Calculated properties

DFT-PBE run on NaAg2 in Fd-3m, at 2.5 GPa finished: volume = 21 Å³/atom [measured: NaAg2 (Fd-3m) at ambient pressure: volume = 20.72 Å³/atom (diffraction)]